Simulation summary

Compound	Symmetry	Method	Result	experiment
Sr2Au2Al	C2/c, No. 15	r2SCAN meta-GGA	quadrupole coupling size (Au) 344 MHz; highest NQR line (Au) 173 MHz	-
alpha-GeTe	R3m	BEEF-vdW	bulk modulus 25 GPa	bulk modulus = 36.7 GPa (resonant ultrasound spectroscopy at room temperature)